| formula | symmetry | system | theory | mean atomic volume [A^3/atom] | lab value |
|---|---|---|---|---|---|
| cubic BSb | - | - | DFT-PBEsol | 18.4 | - |
| HfZr2WBr12 | R-3m | - | DFT-PBEsol | 34.6 | - |
| Sc2In2GaN5 | R3m | - | BLYP | 12.4 | - |
| RbLaS2 | R-3m | +2% biaxial strain in the (0001) plane | DFT (r2SCAN) | 31.6 | unstrained RbLaS2 (R-3m): volume 30.54 Å³/atom (293 K, diffraction) |
| monoclinic Mn₃Sn₂V₃ | Pm | -1% [010] uniaxial strain | DFT-PBEsol | 14.0 | - |
| tetragonal F₅Li₅Ni₂O₂ | I4/mmm | - | PBE+U | 8.8 | - |
| monoclinic O₄WZn | - | +2% [010] uniaxial strain | SevenNet-l3i5+D3(BJ) (machine-learned potential) | 11.4 | unstrained O4WZn (P2/c): volume 11.07 Å³/atom (293 K, diffraction) |
| BaSr2Sn3O6 | C2 | -1.2% biaxial strain in the (001) plane | DFT (LDA) | 16.5 | - |
| rhombohedral ordered AlP₀.₅Sb₀.₅ | R3m | pressure: 2 GPa | DFT-PBEsol | 23.9 | - |
| tetragonal BaBr₆Li₂Sr | P4/mmm | - | DFT-PBEsol | 26.0 | - |
| cubic ZrO2 | Fm-3m | at 4 GPa | SevenNet-0 (machine-learned potential) | 11.2 | ZrO2 (Fm-3m) at ambient pressure: volume 11.34 Å³/atom (diffraction) |
| cubic Cd₄O₇Te | F4̄3m | - | AM05 | 16.8 | - |
| orthorhombic S₂SeZn₃ | Imm2 | -2% (010) biaxial strain | DFT-PBEsol | 19.8 | - |
| hexagonal CSi | P6₃mc | P63mc configuration 1 prior to optimization | EDIP (force field) | 10.4 | CSi (R3m): volume 10.36 Å³/atom (diffraction) |
| tetragonal BaHf₂O₆Sr | P4/mmm | +1.5% (001) biaxial strain | DFT-PBEsol | 14.4 | - |
| monoclinic CoPt₂Si₄Ti | Pm | -1.5% [010] uniaxial strain | MACE-MPA-0 (machine-learned potential) | 14.4 | - |